Computed values

Formula, Space group, System, Method, Volume [Å3/atom], observed
As3Sr2Zn2, C2/m, -, r2SCAN, 24.0, "volume = 23.86 Å³/atom (173 K, diffraction)"
CuAl0.125In0.875S2, I-42d, randomly mixed alloy, r2SCAN, 20.8, -
Mo0.233V0.767B, Cmcm, randomly mixed alloy, r2SCAN, 9.3, -
Gd2Mo4O15, P-1, -, r2SCAN, 15.2, "volume = 15.09 Å³/atom (296 K, diffraction)"